First-principles data

[r2SCAN+rVV10] Cs₂Rb₂CaIn₂As₄ (space group Pccm, #49): energy relative to the most stable decomposition products = 28 meV/atom
[r2SCAN+rVV10] AgBeAlTe₃ (space group Cc, #9): energy relative to the most stable decomposition products = 24 meV/atom
[DFT-r2SCAN] ruthenium oxide (RuO₂) (space group I4/m, #87): shear elastic modulus = 38 GPa, tensile modulus = 102 GPa
[DFT-HSE06] ordered BeGe₀.₅Si₀.₅As₂ (space group P2₁, #4): computed E_g = 1.23 eV
[DFT-r2SCAN] K₂Zn₁₃Te₁₄ (space group P4̄m2, #115): density = 5.31 g/cm³, energy relative to the most stable decomposition products = 29 meV/atom, atomization energy per atom = 2.44 eV per atom
[DFT-r2SCAN] bismuthinite (Bi2S3) (space group Pnma), neutral S vacancy, S-rich: formation energy = 1.81 eV
[r2SCAN+rVV10] vanadium dioxyfluoride (VO₂F) (space group Cmcm, #63): bulk modulus B_0 = 60 GPa
[DFT-r2SCAN] MoP2 (space group Pnma): bulk modulus B_0 = 103 GPa; vs experimental value: MoP2 (Cmc21): bulk modulus = 238 GPa (equation-of-state fit to compression data)
[DFT-r2SCAN] Mg7HfSn7GeF48 (space group R3): shear elastic modulus = 27 GPa, tensile modulus = 55 GPa
[HSE06+D3] ordered Na₀.₂₅Li₀.₇₅BC (space group P3̄m1, #164): computed E_g = 1.80 eV
[r2SCAN+U] CaLa₂Co₂Si₃O₁₂ (space group I4₁/acd, #142): bulk modulus B_0 = 152 GPa
[DFT-r2SCAN] TaW2MoTcO15 (space group P-1): shear elastic modulus = 32 GPa, tensile modulus = 78 GPa